formula, symmetry, case, method, remark, result, experiment
C6Cl4F8N2O6, P-1, -, r2SCAN+D3(BJ), -, volume 15 Å³/atom, -
orthorhombic Mn3FeZn2Al2, Fmmm, -, GGA-PBEsol, -, a-axis length 7.130 Å; lattice parameter b 7.492 Å; c-axis length 7.522 Å; volumetric mass density 6.701 g/cm³; mean NN distance 2.586 Å, -
Fe7Pd9, I4/mmm, "+1% biaxial strain in the (110) plane, other dimensions held", GGA-PBEsol, not the ground state, mean NN distance 2.612 Å; minimum first-shell coordination distance d_min of Pd 2.592 Å; distance from Pd to its farthest first-shell neighbor 2.796 Å, -
Ti4TaCu5, P4/mmm, -, r²SCAN, -, density of states within about 0.2 eV of the Fermi energy 1.105 states/eV per atom, -
tetragonal ScRhGaAl4, P4/mmm, -, GGA-PBEsol, -, min. optical phonon freq. at Γ (imag. as negative) 131.4 cm-1, -
trigonal InAl5As4Bi2, P3m1, -, PET-OMAD-S (machine-learned potential), -, incompressibility 54 GPa, -
rhombohedral Cd2Zn3STe4, R3m, -, HSE06, -, volume 29 Å³/atom, -
tetragonal TaW8, I4/mmm, -, EAM (force field), -, incompressibility 293 GPa, -
cubic rubidium manganese trichloride, -, -, LDA, -, magnetic moment 0.0 Bohr magnetons per atom, -
Mg2AgF5, Cmcm, -, HSE06, -, distance from Ag to its farthest first-shell neighbor 2.441 Å, -
rhombohedral HfTiNi2Si2, R3m, -0.5% biaxial strain in the (0001) plane, GGA-PBEsol, -, volume 15 Å³/atom, -
C6H12Se2, P-1, at 2 GPa, TASK, doubtful, hole conductivity effective mass (directional harmonic mean) 3.630 m_0, -
monoclinic Bi3SbO2S4, Cm, at 4.5 GPa, r²SCAN, -, volume 21 Å³/atom, -
CrB-type tungsten monoboride, -, "+2.4% biaxial strain in the (001) plane, other dimensions held", r²SCAN, -, density of states within about 0.2 eV of the Fermi energy 0.417 states/eV per atom; average Fermi velocity 6.418 10⁵ m/s; strain energy 29.29 meV atom⁻¹; mean in-plane stress (negative in compression) 17.59 GPa, -
tetragonal Cd5SeTe4, I-4m2, -, LDA, doubtful: it includes the strain energy of another functional's geometry, E_f -0.4 eV per atom, -
tetragonal AlAsS4, I-4, -, HSE06, -, calculated band gap 2.9 eV, -
cubic MnTe (manganese telluride), F-43m, -, MACE-MPA-0 (machine-learned potential), -, volume 33 Å³/atom, MnTe (P63/mmc): volume 25.25 Å³/atom (diffraction)
rhombohedral YAl2CNO, R-3m, on the lattice of ScAl2CNO, r²SCAN, -, calculated band gap 0.3 eV, -
rhombohedral Hg4CdSe2Te3, R3m, -, MACE-MPA-0 (machine-learned potential), -, E_f -0.3 eV per atom, -
tetragonal LuLiSn2, P4/nmm, on the lattice of LuZnSn2, HSE06, -, calculated band gap 0.0 eV, -
monoclinic La3Ru2Pb3, C2/m, -, GGA-PBEsol, -, incompressibility 72 GPa, -
orthorhombic FeIr2Co, Pmmn, -, r²SCAN, -, magnetic moment 1.0 Bohr magnetons per atom, -
tetragonal LaZr2Pd2, I4/mmm, -, BEEF-vdW, -, density of states within about 0.2 eV of the Fermi energy 0.922 states/eV per atom, -
Al3Si5N9O, Pbcm, -, r²SCAN, -, effective mass of electrons 0.35 m_0, -
HfZr5N5, C2/m, -, PET-OMAD-S (machine-learned potential), without LO-TO splitting, top zone-centre optical mode 548 cm-1, -
V4C2GaSn, P-6m2, -, GGA-PBEsol, -, c33 305.0 GPa; c44 124.7 GPa; Poisson's ratio (Hill) 0.243; polycrystalline longitudinal sound velocity 6.863 km/s; transverse elastic wave velocity in the polycrystal 3.997 km/s; θ_D from the mean sound velocity 571.7 K, -
TiIrCuIn, F-43m, +1.6% biaxial strain in the (111) plane, GGA-PBEsol, -, volume 16 Å³/atom, -
In2CoSn, F-43m, -, rev-vdW-DF2, -, calculated band gap 0.0 eV, -
monoclinic CoNi4Cu3, P2/m, -1% biaxial strain in the (001) plane, GGA-PBEsol, -, magnetic moment 0.4 Bohr magnetons per atom, -
tetragonal Rb2SrF2I2, I4/mmm, -, r²SCAN, -, E_f -2.7 eV per atom, -
monoclinic Y3CoTe, P2_1/m, -, r²SCAN, -, volume 26 Å³/atom, -
tetragonal Ti2PtSiGe, I4/m, -, PET-OMat-S (machine-learned potential), -, volume 15 Å³/atom, -